DFT results

[r2SCAN] ordered CuSe₀.₅S₀.₅ (space group P4̄m2): shear modulus = 15 GPa, Young's modulus = 43 GPa
[r2SCAN] Mg₃Sb₂ (trimagnesium diantimonide) (space group I4₁/acd): shear modulus = 19 GPa, Young's modulus = 50 GPa [experimental value: Mg3Sb2 (P-3m1): shear modulus 15.7 GPa (resonant ultrasound spectroscopy), Young's modulus 41 GPa (approximate value)]